{"formula": "BaYBS4", "sg": "C2/m, no. 12", "xc": "HSE06", "calculated minimum direct band gap [eV]": 2.552}
{"formula": "Fr2AgGaF6", "sg": "Fm-3m, no. 225", "case": "under biaxial strain of +1.5% in the (111) plane, other dimensions fixed", "xc": "r2SCAN+D3(BJ)-ATM", "calculated minimum direct band gap [eV]": 3.361}
{"formula": "SiC (silicon carbide)", "sg": "P3m1, no. 156", "case": "-3% strain applied along the [11-20] axis", "xc": "HISS", "calculated minimum direct band gap [eV]": 4.294, "total energy per atom referenced to zero strain [meV atom⁻¹]": 15.92, "uniaxial normal stress (compression negative) [GPa]": -17.11, "measured": "unstrained SiC (cubic, F-43m): smallest direct gap = 6.0 eV (300 K)"}
{"formula": "Ag2CdSnBr6", "sg": "R3, no. 146", "xc": "evGW0@r2SCAN", "calculated minimum direct band gap [eV]": 3.814}
{"formula": "BeCdO2", "sg": "I-42d", "case": "at 4.5 GPa", "xc": "TPSSh", "calculated minimum direct band gap [eV]": 2.460}
{"formula": "ordered ZnS0.75Se0.25", "sg": "Cm, no. 8", "xc": "HSEsol", "calculated minimum direct band gap [eV]": 2.871}
{"formula": "Sr2Li2HfSe5", "sg": "C2/m, no. 12", "xc": "HSE06", "calculated minimum direct band gap [eV]": 1.879, "hole effective mass (harmonic mean over directions) [m0]": 0.469}
{"formula": "MgScCuTe3", "sg": "P2_1/m, no. 11", "xc": "HISS+SOC", "calculated minimum direct band gap [eV]": 1.280}
{"formula": "AgAl3As2Te2", "sg": "P-4m2, no. 115", "case": "under biaxial strain of +1.6% in the (100) plane, other dimensions fixed", "xc": "DD-RSH-CAM", "calculated minimum direct band gap [eV]": 1.680}
{"formula": "ZrAuGa", "sg": "F-43m, no. 216", "case": "-0.75% strain applied along the [001] axis", "xc": "r2SCAN", "calculated minimum direct band gap [eV]": 0.851}
{"formula": "tetragonal BaO2", "sg": "I4/mmm", "case": "-4.5% biaxial strain in the (110) plane, other dimensions held", "xc": "HSEsol", "calculated minimum direct band gap [eV]": 3.557}
{"formula": "AgMgBO3", "sg": "P-1, no. 2", "xc": "mTASK", "calculated minimum direct band gap [eV]": 2.870}
{"formula": "Mg4NbBiN6", "sg": "Cm, no. 8", "xc": "B3LYP", "calculated minimum direct band gap [eV]": 3.178}
{"formula": "ordered Mg0.5Zn0.5O", "sg": "P-4m2, no. 115", "case": "under 3 GPa", "xc": "HSE06", "calculated minimum direct band gap [eV]": 3.632, "measured": "Mg0.5Zn0.5O (alloy, P63mc): band gap = 4.5 eV (film)"}
{"formula": "NiAs-type magnesium telluride", "sg": "P6_3/mmc, no. 194", "case": "under biaxial strain of -3% in the (11-20) plane", "xc": "LDA", "calculated minimum direct band gap [eV]": 1.825, "measured": "unstrained MgTe (F-43m): band gap = 3.6 eV"}
{"formula": "Na2Ga2Se3Te", "sg": "C2, no. 5", "xc": "SCAN0", "calculated minimum direct band gap [eV]": 3.538}
{"formula": "KBaSrO6I", "sg": "R3, no. 146", "xc": "LDA", "calculated minimum direct band gap [eV]": 2.192}
{"formula": "orthorhombic tin monosulfide", "sg": "Pnma, no. 62", "case": "under 3 GPa", "xc": "HSE06", "calculated minimum direct band gap [eV]": 1.246, "measured": "SnS (orthorhombic alpha, Pnma) at ambient pressure: smallest direct gap = 1.5 eV"}
{"formula": "Li2PbSe2", "sg": "P-3m1, no. 164", "xc": "TASK", "calculated minimum direct band gap [eV]": 2.935}
{"formula": "NbRhSn", "sg": "F-43m, no. 216", "xc": "evGW0@r2SCAN", "calculated minimum direct band gap [eV]": 1.601}
{"formula": "Ba3HfZrTiO9", "sg": "P3m1, no. 156", "case": "under biaxial strain of +2% in the (0001) plane", "xc": "optB88-vdW", "calculated minimum direct band gap [eV]": 2.490}
{"formula": "CdPSe3", "sg": "R-3", "xc": "HSE06+D3(BJ)", "calculated minimum direct band gap [eV]": 2.530}
{"formula": "AgMg2GaSe4", "sg": "I-42m, no. 121", "xc": "LDA", "calculated minimum direct band gap [eV]": 1.325}
{"formula": "Mg2Al2S2Se3", "sg": "P-3m1", "case": "-4.5% uniaxial strain along [1-100], other dimensions held", "xc": "r2SCAN0", "calculated minimum direct band gap [eV]": 3.595}